Simulation summary

Ni4TaTi in #216; PBE; magnetic moment: 0.11 μB per atom
monoclinic Ga2O3; PBEsol; volume: 10.6 Å³ per atom; vs experiment: volume 10.44 Å³/atom (273 K, diffraction)